Simulation summary

Al2SSe2 [Imm2]
functional: TASK
calculated band gap E_g: 3.68 eV

Zn₂Hg₂SeS₂Te [Pm]
functional: Stillinger-Weber (force field)
B_0: 70 GPa

Hg₂Zn₂Se₃S [C2]
functional: DFT-HSE06
formation energy: -0.59 eV per atom

HfSiO4 [I41/amd], -1% biaxial strain in the (110) plane
functional: DFT-r2SCAN
V/N: 10.7 A^3/atom
measured: unstrained HfSiO4 (I41/amd): volume 10.73 Å³/atom (diffraction)

SrCuN [P42/mmc]
functional: MACE-MPA-0 (machine-learned potential)
remark: without LO-TO splitting
maximum zone-center phonon frequency (no LO-TO splitting): 568 cm^-1

MgGa2SiP4 [I-42m]
functional: DFT-r2SCAN
minimum optical phonon frequency ω_min at the Γ point (imaginary modes negative): 119.3 cm^-1
orientationally averaged electronic relative permittivity ε_r,∞: 8.709
orientation-averaged phonon thermal conductivity at 300 K: 30.19 W/(m·K)
κ_lat ⊥ c at 300 K: 31.26 W/(m·K)
lattice thermal conductivity κ_L along c at 300 K: 28.07 W/(m·K)
average κ_L at 300 K (isotopically pure): 30.86 W/(m·K)

CsPbCO₃F [P6̄m2], (0001) in-plane biaxial strain of +1.5%
functional: DFT (LDA)
minimum optical phonon frequency ω_min at the Γ point (imaginary modes negative): 70.19 cm^-1

MgLa₂TiO₆ [C2/m], +2.4% strain along the [001] axis, no transverse cell relaxation
functional: DFT-r2SCAN
minimum optical phonon frequency ω_min at the Γ point (imaginary modes negative): 74.58 cm^-1
orientationally averaged electronic relative permittivity ε_r,∞: 4.849
long-wavelength refractive index n_∞ averaged over polarisation directions: 2.202

Sc₂InAl₂N₅ [R3̄m], (0001) in-plane biaxial strain of -3.6%
functional: DFT-r2SCAN
strain energy: 50.58 meV/atom
half-trace of the in-plane stress tensor (compression negative): -22.66 GPa

BaAgSn [Imm2]
functional: DFT-PBEsol
remark: without LO-TO splitting
maximum zone-center phonon frequency (no LO-TO splitting): 135 cm^-1

Sc₃Bi₂Te [C2/m]
functional: DFT-PBEsol
remark: doubtful: it relaxed to a cell whose proportions differ from the given one's by over 8%
electronic DOS in a window of about ±0.4 eV centered on the Fermi energy: 0.475 states/eV per atom
highest zone-center phonon frequency of the computed cell: 212.3 cm^-1

CdZn3Se2Te2 [Cm], +2.4% biaxial strain in the (001) plane
functional: DFT-r2SCAN
minimum optical phonon frequency ω_min at the Γ point (imaginary modes negative): 41.17 cm^-1

Mg₄TaO₅ [I4/m]
functional: DFT-HSE06
remark: without LO-TO splitting
maximum zone-center phonon frequency (no LO-TO splitting): 538 cm^-1

NbMo₃ [Fm3̄m]
functional: PET-OMat-S (machine-learned potential)
remark: without LO-TO splitting
maximum zone-center phonon frequency (no LO-TO splitting): 238 cm^-1

ordered Sn₀.₃₇₅Ge₀.₂₅Si₀.₃₇₅ [Cm]
functional: DFT-HSE06
formation energy: 0.12 eV per atom

Li₃NbS₃Te [R3m]
functional: DFT-HSE06
calculated direct gap E_g,dir: 3.344 eV